Within HSEsol, orthorhombic Cu2SrGeSe4 in Ama2 is found to have a calculated energy band gap of 1.80 eV.

Within r2SCAN, trigonal PtTe5 in P-3m1 is found to have a calculated energy band gap of 0.00 eV.

tetragonal InAgGeSe4 in I-4 was studied in TASK, where its calculated energy band gap equals 1.98 eV. In experiments on InAgGeSe4 (tetragonal), the band gap is 1.58 eV.

Within HSE06, tetragonal IrSc2O6 in P42/mnm is found to have a calculated energy band gap of 1.52 eV.

Within r2SCAN+rVV10, orthorhombic ordered InSe0.25S0.75 in Pmn21 is found to have a calculated energy band gap of 1.06 eV.

trigonal SnTi2O6 in P-31m was studied in B3LYP, where its calculated energy band gap equals 3.70 eV.

alpha-vanadium pentoxide in Pmmn was studied in r2SCAN, where its calculated energy band gap equals 2.20 eV. As measured, V2O5 (Pmmn) has a band gap of 2.23 eV.

Within r2SCAN, BaAu10Pb in Pmmm is found to have a calculated energy band gap of 0.00 eV.

Within r2SCAN, K2AuSb in Cmcm is found to have a calculated energy band gap of 1.22 eV.

Sr2GeTe2S2 in P21/m was studied in HSE06, where its calculated energy band gap equals 1.07 eV.

ZrGe2O6 in P42/mnm was studied in TASK, where its calculated energy band gap equals 4.07 eV.

Within DD-RSH-CAM with spin-orbit coupling, LuAlO3 in Pnma is found to have a calculated energy band gap of 9.10 eV.

Within r2SCAN, trigonal CsAlSe2O8 in P-3 is found to have a calculated energy band gap of 4.57 eV.

Within r2SCAN, cubic Co7Fe in Im-3m is found to have a calculated energy band gap of 0.00 eV.

orthorhombic BaMgF4 (barium magnesium fluoride) in Cmc21 was studied in HSE06, where its calculated energy band gap equals 9.47 eV. As measured, it has an optical gap of 9.5 eV (absorption onset from transmission and excitation spectra).

Within r2SCAN+rVV10, orthorhombic Al2Zr4S in Amm2 is found to have a calculated energy band gap of 0.00 eV.

orthorhombic ordered Cs0.5Li0.5Br0.5Cl0.5 in Cmcm was studied in HSE06, where its calculated energy band gap equals 6.12 eV.

orthorhombic Sc3O4Br in Cmcm was studied in HSE06, where its calculated energy band gap equals 5.62 eV.

orthorhombic SrZrO3 (strontium zirconate) in Pnma was studied in DD-r2SCANH with spin-orbit coupling, where its calculated energy band gap equals 6.34 eV.

orthorhombic SiSe (silicon monoselenide) in Pnma was studied in HSE06, where its calculated energy band gap equals 0.48 eV.

BaTa2O6 in Pbam was studied in HSE06, where its calculated energy band gap equals 4.47 eV. In the lab, BaTa2O6 (orthorhombic) shows a band gap of 4.1 eV.

Within r2SCAN+D4, MoTeS in P-3m1 is found to have a calculated energy band gap of 0.28 eV.

trigonal CdSb2O6 in P-31m was studied in r2SCAN+rVV10, where its calculated energy band gap equals 2.43 eV. Experimentally, CdSb2O6 (P-31m) has an optical gap of 3.48 eV (at an unstated temperature, from a diffuse-reflectance Tauc plot, on a powder).

Within r2SCAN, L12-ordered Ni3Co is found to have a calculated energy band gap of 0.00 eV.

tetragonal ZnBeSi2P4 in I-4 was studied in r2SCANh, where its calculated energy band gap equals 2.04 eV.

Within HSE06, Na3AgS2 in R-3c is found to have a calculated energy band gap of 3.16 eV.

triclinic BaP8 in P-1 was studied in HSE06, where its calculated energy band gap equals 1.44 eV.

Within HSE06, trigonal Zn3SeS2 in P3m1 is found to have a calculated energy band gap of 2.62 eV.

monoclinic Bi2SbSe4 in C2/m was studied in r2SCAN+rVV10, where its calculated energy band gap equals 0.00 eV.

orthorhombic YLaTe3 in Pnma was studied in HSE06, where its calculated energy band gap equals 0.68 eV.

Within HSE06+D3, Li2PtO2 in Immm is found to have a calculated energy band gap of 3.67 eV.

Within r2SCAN, orthorhombic In3Ni4Ca2 in Cmce is found to have a calculated energy band gap of 0.00 eV.